monoclinic Ge₄MnTa [#12], ε_[010] = +1.2%, uniaxial by DFT (PBEsol) → atomic volume 15 Å³ per atom
rhombohedral KS₂Y [#166] by DFT-LDA → heat of formation -2.1 eV atom⁻¹
beta-NNbO, ε_[001] = -1.5%, uniaxial by PET-MAD-S 1.6 (machine-learned potential) → atomic volume 11 Å³ per atom; vs measured: unstrained NNbO (P21/c): volume = 10.65 Å³/atom (diffraction)
ScNi5 [P6/mmm] by DFT (PBE) → density of states N(E) averaged over approximately EF ± 0.2 eV 0.983 states/eV per atom, spin polarisation in the vicinity of the Fermi level -29.75 %, highest spin moment of any atom 0.398 μB
tetragonal Ge₂Pt₂Th [#129] by DFT (PBEsol) → bulk modulus B 165 GPa
K2AuAsCl6 [Fm-3m] by DFT (PBEsol) → a 10.16 Å, calculated density 3.564 g/cc, mean nearest-neighbor separation 2.719 Å
cubic pyrochlore O₇Pb₂Ta₂, at p = 3 GPa by HSE06 hybrid DFT → calculated bandgap 2.5 eV
Mg2PCl [R3m], +2.4% biaxial strain in the (0001) plane, other dimensions held by SCAN → calculated bandgap 0.6 eV
WVS4, sheet by WC → density of states N(E) averaged over approximately EF ± 0.2 eV 0.499 states/eV per atom
GeSi3O8 [C2/m], +1% uniaxial strain along [001] by DFT-LDA → CBM effective mass 0.48 m_0
hexagonal BrLi [#194] by DFT (PBEsol) → atomic volume 20 Å³ per atom; vs measured: BrLi (Fm-3m): volume = 20.81 Å³/atom (diffraction)
C49 Si₂Ti [#63], ε_biax = +0.75% in the (001) plane by DFT (PBEsol) → atomic volume 14 Å³ per atom; vs measured: unstrained Si2Ti (Fddd): volume = 14.14 Å³/atom (diffraction)
CuAu-ordered InGaP2 [P-4m2], +1.5% biaxial strain in the (001) plane by DFT (PBE) → lowest Γ-point phonon frequency excluding acoustic modes (imaginary reported as negative) 81.67 1/cm
HfSnZr2Te8, sheet by r2SCAN meta-GGA → vacuum work function 5.3 eV
rhombohedral MgS₂Sr [#166], uniaxial strain ∥ [11-20]: +2%, transverse dimensions constant by DFT (PBE) → calculated minimum direct band gap 2.875 eV
FeB-type TiSi [Pnma], +1.5% biaxial strain in the (001) plane by r2SCAN meta-GGA → density of states N(E) averaged over approximately EF ± 0.2 eV 0.280 states/eV per atom, E_strained − E_unstrained 6.181 meV atom⁻¹, direction-averaged in-plane stress σip (positive for tension) 4.687 GPa
monoclinic Al₂AsBN₄ [#6], ε_biax = +1.5% in the (001) plane by DFT (PBE) → calculated minimum direct band gap 2.352 eV
orthorhombic C₃CrN₃Ta₅ [#44] by PET-OMat-S (machine-learned potential) → atomic volume 11 Å³ per atom
orthorhombic MnSi₂Zr [#71] by DFT (PBE) → highest spin moment of any atom 1.570 μB
tetragonal C₃Hf₄N₄Ti₃ [#107] by DFT (PBE) → atomic volume 11 Å³ per atom
NbMo2PtS8 [P-6m2] by PBE+D3(BJ) → density of states N(E) averaged over approximately EF ± 0.4 eV 0.421 states/eV per atom
AgBiCl₆Cs₂ double perovskite by DFT (PBEsol) → atomic volume 30 Å³ per atom; vs measured: volume = 31.43 Å³/atom (293 K, diffraction)
tetragonal FeO₂Sr [#123] by DFT (PBE) → net magnetization 1.0 μ_B/atom
rhombohedral ordered Sn₀.₅Si₀.₅C [#160] by optB88-vdW → atomic volume 14 Å³ per atom